Computed values

VCoNiSi3 (R3m) by GGA-PBE → calculated min. direct gap 0.855 eV
BeZn3S3Se (P3m1) by GLLB-SC → calculated min. direct gap 3.417 eV
hafnium germanate (HfGeO4) (Cmmm), (010) facet, t_film = 6.7 Å by HSE06@PBE → calculated min. direct gap 3.673 eV
boron nitride (BN) (Fmm2), freestanding sheet, 1L by HSE06@PBE → calculated min. direct gap 6.122 eV; vs expt.: BN (hexagonal (h-BN), P63/mmc): smallest direct gap = 6.4 eV (film, 300 K, photocurrent spectroscopy)
SiGe (Imm2), (100) surface, 5.9 Å film, hydrogen-capped by HSE06@PBE → calculated min. direct gap 2.190 eV
CuPt-ordered GaP0.5As0.5(11-20) slab (R3m), t_film = 6.0 Å by DFT-LDA → calculated min. direct gap 0.586 eV; vs expt.: GaP0.5As0.5 (alloy, F-43m): smallest direct gap = 2.04 eV (polycrystal, 1e+17 carriers per cm³, 300 K, electroreflectance)
Al3Sb2As(11-20) slab (P3m1), t_film = 4.3 Å by GGA-PBE → calculated min. direct gap 1.710 eV
4H-silicon carbide(10-10) slab, 8.0 Å layer with hydrogen surface passivation by HSE06@PBE → calculated min. direct gap 3.775 eV; vs expt.: bulk SiC (3C, F-43m): smallest direct gap = 6.0 eV (298 K)